ordered Sb2S0.5Se2.5, two-dimensional (2D) nanosheet by HSE06 -> electron affinity 4.7 eV
PaSO (space group F-43m) by r2SCAN -> density of states within about 0.4 eV of the Fermi level 1.321 states/eV per atom
MoTi(010) slab (space group No. 65), 4.6 Å film by PBEsol -> density of states within about 0.2 eV of the Fermi level 1.229 states/eV per atom
AlGaO3(11-20) slab (space group No. 161), 7.3 Å film by HSE06@PBE -> calculated band gap 4.0 eV; vs measured: AlGaO3 (alloy, R-3c): band gap = 6.45 eV (film, XPS energy-loss onset)
LiCsS(11-20) slab (space group No. 194), 8.5 Å film by PBEsol -> ionization energy 3.7 eV
Al2InPAs2(100) slab (space group No. 44), 6.1 Å film by HSE06 -> calculated band gap 1.0 eV
WSSe (space group No. 6) by SevenNet-l3i5+D3(BJ) (machine-learned potential) -> formation energy -0.8 eV/atom
BSbO4 (space group No. 82) by PBEsol -> calculated band gap 2.6 eV
ordered PbMo0.5W0.5O4 (space group No. 82), neutral Pb monovacancy (site 2 of 2), 24-atom cell by PBE -> calculated widest gap near the Fermi level 1.560 eV, calculated gap between filled and empty levels 0.751 eV
B1 HfC(110) slab, 8.1 Å film by LDA -> work function 4.0 eV; vs measured: HfC (Fm-3m): work function = 3.4 eV
ScAlO3 (space group R3c) by HSE06 -> calculated band gap 6.7 eV
ordered Ga0.5Al3.5N3P (space group No. 1), neutral N monovacancy (site 5 of 6), 32-atom cell, from the pure elements by PBE -> formation energy 3.6 eV
TaTiN2(10-10) slab (space group No. 164), 10.2 Å film by PET-OMat-S (machine-learned potential) -> surface energy 1.6 J/m2
GeSi5N8 (space group I-4), C substituting for N (next to 1 Ge and 2 Si), 12.5% C by PBEsol -> lattice constant a 6.551 Å, lattice constant c 6.593 Å, mean distance from the doped site to its 3 nearest neighbours 1.832 Å, change in volume per atom 2.196 %
Cu3Au-type Au3Li(111) slab, 4.6 Å film by RPBE+D3 -> work function 4.4 eV
tetragonal LaC2 (space group I4/mmm), neutral C interstitial, 24-atom cell, C-rich by WC (remark: doubtful: it includes the strain energy of another functional's geometry) -> formation energy 1.6 eV
PbBr2, Sb substituting for Pb in a sheet, 11.1% Sb by HSE06 -> electron affinity 4.2 eV
MoSSe, two-dimensional (2D) nanosheet by r2SCAN -> ionization energy 5.8 eV
zircon-type VLuO4(110) slab (space group No. 141), 5.0 Å film by BLYP -> ionization energy 7.2 eV
BiSi2TaO8 (space group No. 119) by PBE -> lowest optical phonon at the zone centre (negative if imaginary) 105.4 cm⁻¹
hexagonal WO3(11-20) slab (space group No. 191), 8.6 Å film by PBEsol -> electron affinity 6.2 eV; vs measured: WO3 (P21/c): electron affinity = 6.4 eV
MnP, slab cut parallel to the (001) plane, about 9 Å thick, with Te for the outermost P by PBE -> work function 4.3 eV
PbFCl (space group P63/mmc), O substituting for F, 12.5% O by PBE -> net spin moment of the cell 1 μB, largest spin moment on one atom 0.478 μB
LaCu2Ge2 (space group I4/mmm) by WC -> density of states within about 0.4 eV of the Fermi level 0.262 states/eV per atom
GaBaLi3Te4 (space group No. 215), neutral Te-on-Li antisite, 36-atom cell, from the pure elements by PBE+D3 (remark: doubtful: it includes the strain energy of another functional's geometry) -> formation energy 2.5 eV
2H-CdI2, two-dimensional (2D) nanosheet, 2 layers by LDA -> electron affinity 4.0 eV
zinc blende CdSe(110) slab (space group No. 216), 12.9 Å film by PBE+D3(BJ) -> ionization energy 5.7 eV; vs measured: CdSe (wurtzite, P63mc): ionisation energy = 6.62 eV ((110) face, photothreshold)
Pb3Hg2CdNi6 (space group No. 187) by r2SCAN -> density of states within about 0.4 eV of the Fermi level 0.546 states/eV per atom
B11 CuTi(001) slab, 11.8 Å film by PBEsol -> density of states within about 0.2 eV of the Fermi level 1.096 states/eV per atom
La2SSe2 (space group P-6m2), (11-20) surface, 9.3 Å film by PET-MAD-S 1.6 (machine-learned potential) -> surface energy 0.6 J/m2
Ta3W2VC6 (space group No. 174) by PBEsol -> formation energy 0.0 eV/atom
AlBN2, two-dimensional (2D) nanosheet by WC (remark: doubtful: the cell and its end members may not have kept one structure) -> energy of mixing from BN and AlN as such sheets 286.8 meV/atom